DFT results

NaMnCl4 (P2/c, no. 13) (temperature: 300) was studied in r2SCAN+rVV10, where its fractional four-phonon contribution to the inverse lifetime of heat-carrying phonons at 300 K from Boltzmann transport theory at the r2SCAN level equals 23.2 % and its MFP below which phonons contribute 50% of κ_lat at 300 K (r²SCAN, BTE) equals 3.1 nm.
Within r2SCAN+U, CuMnPO4 (Cmcm) is found to have a net magnetization of 0.00 μB per atom.
Kurrol's salt (NaPO3) (P21/c) was studied in DFT-HSE06, where its calculated band gap equals 7.06 eV.
ZnGeAsP (I212121, no. 24) (gap: HSE06, wavelength: 589, thickness: 500) was studied in an independent-particle absorption spectrum (r2SCAN, shifted to HSE06's gap), where its calculated absorption onset offset E_onset − Eg equals 0.19 eV, its real part of the complex refractive index at 589 nm equals 3.88 and its Δn(589 nm) equals 0.055.
AgZn2InTe4 (I-4) (temperature: 300, grain: 20) was studied in Boltzmann equation in the hybrid HSE06, where its HSE06-BTE ⟨κl⟩ at 300 K equals 4.39 W/m·K, its HSE06-BTE phonon thermal conductivity at 300 K, minimised over all directions equals 4.32 W/m·K, its HSE06 Boltzmann-transport lattice thermal conductivity anisotropy (highest/lowest direction) at 300 K equals 1.02, its mean frequency-normalised phonon linewidth at 300 K from HSE06 Boltzmann transport equals 1.49 %, its HSE06 BTE fraction of phonon thermal conductivity arising from intermode tunneling at 300 K equals 1.92 % and its κl,avg (HSE06, T = 300 K, grain size 20 nm) equals 1.09 W/m·K.
Within r2SCAN, intrinsic part, bands filled at 300 K, YZnGe (P63/mmc, no. 194) (remark: two meshes differ by 32) is found to have a r2SCAN spin Hall conductivity with spin polarization parallel to the spin current of 8 ħ/e S/cm.
La3NiSi3 (Imm2, no. 44) was studied in DFT-r2SCAN, where its TDDFT absorption depth at 30.4 nm equals 41.3 nm, its TDDFT absorption depth at 58.4 nm equals 14.6 nm, its TDDFT reflectance at 30.4 nm equals 0.89 %, its TDDFT reflectance at 58.4 nm equals 2.8 % and its α⁻¹(30.4 nm)/α⁻¹(58.4 nm) equals 2.8.
Within DFT-r2SCAN, the ScGe (111) surface (Cmcm, no. 63) is found to have a workfunction of 4.15 eV.
Within DFT (LDA), SrPtZn (Pnma, no. 62) is found to have a net magnetization of 0.00 μB per atom.
Within phonons at Γ and the response to a field (r2SCAN), Sc3InS6 (C2/c, no. 15) (temperature: 900, bands: hse06, carriers: holes, doping: 19) is found to have an εs (AMSET input) of 20.7 and an effective polar-optical-phonon (POP) energy of 40 meV.
Experimentally, SiSe2 (Ibam) has a volume of 28.28 Å³/atom (diffraction). SiSe2 (P21/c, no. 14) was studied in r2SCAN+rVV10, where its volume equals 28.2 Å³/atom.
Within DFT-HSE06, Ag2HgGeTeS3 (Cm, no. 8) is found to have a calculated band gap of 0.83 eV.
Within r2SCAN+rVV10, C49 HfSi2 (Cmcm) is found to have a K0 of 139 GPa.
the LiMg3Pb2 (011) surface (Ibam, no. 72) was studied in DFT-r2SCAN, where its workfunction equals 3.99 eV.
ScNb2B6 (P6/mmm, no. 191) was studied in DFT-r2SCAN, where its K0 equals 258 GPa.
Within DFT-r2SCAN, the HfRuGa (30-32) surface (P-62m, no. 189) is found to have a surface energy of 1.96 J/m^2.
The (121) surface of SrAg2In5 (Immm) was studied in DFT-r2SCAN, where its workfunction equals 3.91 eV.
MnAl2Si (P42nm, no. 102) was studied in DFT-r2SCAN, where its E_form equals -0.11 eV atom⁻¹.
Ga4SnSb2Se (I-42m, no. 121) (temperature: 300, grain: 1) was studied in r2SCAN+rVV10, where its κL along c at 300 K (r2SCAN-BTE) equals 9.66 W/m·K.
Within DFT-r2SCAN, the (105) surface of BaCu2S2 (I41/amd) is found to have a surface energy of 0.44 J/m^2.
LuBi3O6 (R-3, no. 148) was studied in DFT-HSE06 (remark: with spin-orbit coupling), where its energy relative to the most stable decomposition products equals 74 meV/atom.
the rock-salt LaO (311) surface was studied in DFT-r2SCAN, where its surface energy equals 1.04 J/m^2.
Ca4GaSn3 (Pmm2, no. 25) was studied in r2SCAN+rVV10, where its shear modulus equals 30 GPa and its Young's modulus (Y) equals 73 GPa.
Cu2Cr3TiSe8 (R-3m, no. 166) was studied in DFT-r2SCAN, where its volume equals 20.2 Å³/atom.